First-principles data

PET-MAD-S 1.6+D3(BJ) (machine-learned potential) predicts that ordered Cd₀.₂₅Hg₀.₇₅O [Pm, monoclinic] (biaxially strained by +1% in the (010) plane) has an energy relative to the unstrained structure of 1.342 meV atom⁻¹ and a mean in-plane normal stress in the tension-positive convention of 1.337 GPa.

HISS predicts that MgNi₂Ga [P4/mmm, tetragonal] (with the lattice vectors of MgPd₂Ga) (remark: doubtful: it relaxed to a cell whose proportions differ from the given one's by over 8%) has a net spin moment of 0.3 μ_B/atom.

DFT-LDA predicts that InGaAl₂Sb₃As [Cm, monoclinic] (remark: doubtful: it includes the strain energy of another functional's geometry) has an E_form of -0.2 eV per atom.

r²SCAN gives Ba₆SrMg₂Ca₃ [Imm2, orthorhombic] a B0 of 12 GPa.

PET-OMAD-S (machine-learned potential) predicts that In₄NP₃ [R3m, rhombohedral] (biaxially strained by +2% in the (0001) plane) has a lowest ω_opt(Γ) (< 0 if imaginary) of 42.52 1/cm.

rMS-RPBEl predicts that Mg₄ZnSn [P4/mmm, tetragonal] has an E_form of 0.0 eV per atom.

SevenNet-0 (machine-learned potential) gives MgAu₂ZnAl [P3m1, trigonal] (remark: without LO-TO splitting) a highest-frequency Γ mode without LO–TO splitting of 265 1/cm.

PET-OMat-S (machine-learned potential) predicts that AgHfSb [P4/nmm, tetragonal] (remark: doubtful: it relaxed to a cell whose proportions differ from the given one's by over 8%; without LO-TO splitting) has a highest-frequency Γ mode without LO–TO splitting of 157 1/cm.

r²SCAN predicts that orthorhombic AgAlO₂ ([001]–[010] shear strain: +3.6%) (remark: without LO-TO splitting) has a highest-frequency Γ mode without LO–TO splitting of 875 1/cm. As measured, unstrained AgAlO2 (3-layer polytype, R-3m) has a highest zone-centre phonon of 711 cm⁻¹ (powder, Raman).

GGA-PBEsol predicts that Co₃N [P6₃22, hexagonal] (uniaxial strain ∥ [0001]: +1.5%, transverse dimensions constant) has an electronic DOS in a window of about ±0.2 eV centered on the Fermi energy of 1.212 states/eV per atom, a degree of spin polarisation around EF of -46.00 %, a maximum local spin moment of 0.870 Bohr magnetons, an energy relative to the unstrained structure of 2.349 meV atom⁻¹ and a stress along the uniaxial loading direction (positive for tension) of 5.209 GPa.

r²SCAN predicts that BeZnSnSiAs4 [I-4] has an electron effective mass of 0.29 mₑ.

MACE-MPA-0 (machine-learned potential) gives L12 Fe3Pt [Pm-3m] (+1.2% biaxial strain in the (110) plane) (remark: without LO-TO splitting) a highest-frequency Γ mode without LO–TO splitting of 212 1/cm.

MS-B86bl predicts that HfSe₂ [R3̄m, rhombohedral] has a calculated band gap of 0.6 eV. Experiment gives HfSe2 (CdI2-type layered hexagonal, P-3m1) a band gap of 1.22 eV (single crystal, 300 K, optical absorption).

GGA-PBEsol predicts that Ag₃VTe₄ [P4̄3m, cubic] (biaxially strained by +2% in the (110) plane) (remark: without LO-TO splitting) has a highest-frequency Γ mode without LO–TO splitting of 260 1/cm.

vdW-DF2 predicts that CoNiP [P4/nmm, tetragonal] has a volume per atom of 12 Å^3/atom.

PET-OMat-S (machine-learned potential) predicts that Zn2STe [R3m] (remark: without LO-TO splitting) has a highest-frequency Γ mode without LO–TO splitting of 307 1/cm.

MACE-MPA-0 (machine-learned potential) gives ZrAgAl [P-6m2] (-0.75% uniaxial strain along [0001]) (remark: without LO-TO splitting) a highest-frequency Γ mode without LO–TO splitting of 285 1/cm.

r2SCAN+SOC predicts that Sc2ZrZnCu2Al3 [Amm2] has an E_form of -0.5 eV per atom.

GGA-PBEsol gives InGaPSb [Pmm2, orthorhombic] (remark: without LO-TO splitting) a highest-frequency Γ mode without LO–TO splitting of 309 1/cm.

GGA-PBEsol gives YRh₂Ga₃ [P6/mmm, hexagonal] a C33 of 292.1 GPa, a C44 of 57.37 GPa, a Drude plasma energy ħω_p averaged over directions of 4.340 eV, a bare in-plane plasma frequency ωp,ab of 3.513 eV, an intraband plasma frequency ωp (E ∥ c) of 5.642 eV and a bulk resistivity × MFP, directional mean of 13.13 10⁻¹⁶ Ω m².

GGA-PBEsol gives HfSn₂ [Cmcm, orthorhombic] (biaxially strained by -1.5% in the (001) plane) a lowest ω_opt(Γ) (< 0 if imaginary) of 60.46 1/cm.

r2SCAN+D3(BJ) gives Ga2In2Te5Se [Cm] an electron effective mass of 0.12 mₑ.

DFT-LDA gives BiPSe₃ [R3m, rhombohedral] (P = 3 GPa) (remark: without LO-TO splitting) a highest-frequency Γ mode without LO–TO splitting of 302 1/cm.

rVV10 predicts that HfSn2O6 [R-3] (at 2 GPa) (remark: without LO-TO splitting) has a highest-frequency Γ mode without LO–TO splitting of 588 1/cm.